Simulation summary

When CdSnO3 [Cmcm] is calculated with HISS, the calculated smallest direct gap is 3.748 eV and the hole mass (harmonic mean over directions) is 2.899 m_e. Experimentally, CdSnO3 (Pnma) has a band gap of 3.0 eV (powder).

When MgCd3S4 [R3m] (-4.5% biaxial strain in the (10-10) plane) is calculated with HISS, the calculated smallest direct gap is 2.865 eV, the energy relative to the unstrained cell is 28.01 meV/atom and the mean in-plane stress, positive in tension is -4.044 GPa.

When trigonal Hf3S4Se2 [P3m1, trigonal] is calculated with GW (G₀W₀@HSE06), the calculated smallest direct gap is 2.719 eV.

When orthorhombic Ga2B4N3P3 [C222, orthorhombic] is calculated with r²SCAN+D4, the calculated smallest direct gap is 0.699 eV.